Compound	Space group	System	experiment	Theory	Result
BrHMn<sub>2</sub>S	I4mm, No. 107	-	-	HSE06	computed least direct gap 1.98 eV
CuGeIn<sub>2</sub>O<sub>6</sub>	C2/c, No. 15	-	-	r2SCAN+rVV10	computed least direct gap 1.51 eV
YAuF6	Pna21	-	-	r2SCAN+rVV10	computed least direct gap 3.09 eV
Zn4SbSe2Br	I-42m	-	-	r2SCANh	computed least direct gap 2.06 eV; computed band gap with spin-orbit coupling 1.83 eV; density 5.08 g/cm³; energy above competing phases 41 meV/atom
AlC	P63/mmc	-	-	r2SCAN+rVV10	computed least direct gap 1.68 eV
IrMo<sub>3</sub>Te<sub>5</sub>	P-1, No. 2	non-spin-polarized	-	r2SCAN+rVV10	computed least direct gap 0.23 eV
sodium niobium oxide	R3c, No. 161	-	NaNbO3 (Pbcm): smallest direct gap = 4.45 eV (295 K, spectroscopic ellipsometry)	HSE06	computed least direct gap 4.30 eV
lithium aluminum selenide	I-42d, No. 122	-	LiAlSe2 (Pna21): band gap = 3.6 eV (powder, optical band gap)	HSEsol	computed least direct gap 3.80 eV; computed band gap with spin-orbit coupling 3.70 eV; density 3.51 g/cm³; energy above competing phases -75 meV/atom
NASICON-type lithium titanium phosphate	-	-	-	HSE06	computed least direct gap 4.32 eV
zinc aluminum selenide	P-42c, No. 112	-	ZnAl2Se4 (I-4): band gap = 3.5 eV (single crystal, 298 K)	r²SCAN	computed least direct gap 3.16 eV
S<sub>5</sub>Te<sub>2</sub>	P2/c, No. 13	-	-	r2SCAN+rVV10	computed least direct gap 1.42 eV
CuFeO2	I-42d	-	-	r2SCAN+U	computed least direct gap 1.06 eV
F<sub>2</sub>Rb<sub>6</sub>S<sub>5</sub>	P1, No. 1	-	-	r2SCAN+rVV10	computed least direct gap 2.26 eV
BaMgP<sub>2</sub>	Pnma, No. 62	-	-	HSE06	computed least direct gap 0.91 eV
nitrogen dioxide	P2<sub>1</sub>/m, No. 11	-	-	HSE06	computed least direct gap 3.08 eV
BaMg<sub>2</sub>P<sub>2</sub>	P-3m1, No. 164	-	-	HSE06	computed least direct gap 2.50 eV
SLAO	I4mm, No. 107	-	-	HSE06	computed least direct gap 4.77 eV
BaFeGaO<sub>4</sub>	Cmc2<sub>1</sub>, No. 36	-	-	HSE06	computed least direct gap 4.70 eV
Al<sub>4</sub>O<sub>8</sub>Ti	R-3m, No. 166	-	-	HSE06	computed least direct gap 3.11 eV; density 3.78 g/cm³; energy above competing phases 262 meV/atom
BaSc2ZrO6	C2/m	-	-	HSE06	computed least direct gap 5.64 eV
BiGeSe<sub>4</sub>	P2/c, No. 13	-	-	r2SCAN+rVV10	computed least direct gap 1.34 eV
Al<sub>10</sub>MgN<sub>12</sub>O<sub>46</sub>	C2/m, No. 12	non-spin-polarized	-	r2SCAN+rVV10	computed least direct gap 0.52 eV
GeLi<sub>8</sub>N<sub>2</sub>O<sub>3</sub>	C2, No. 5	-	-	r²SCAN	computed least direct gap 3.76 eV
Be<sub>2</sub>S<sub>3</sub>Zn	P6<sub>1</sub>, No. 169	-	-	r2SCAN+rVV10	computed least direct gap 4.18 eV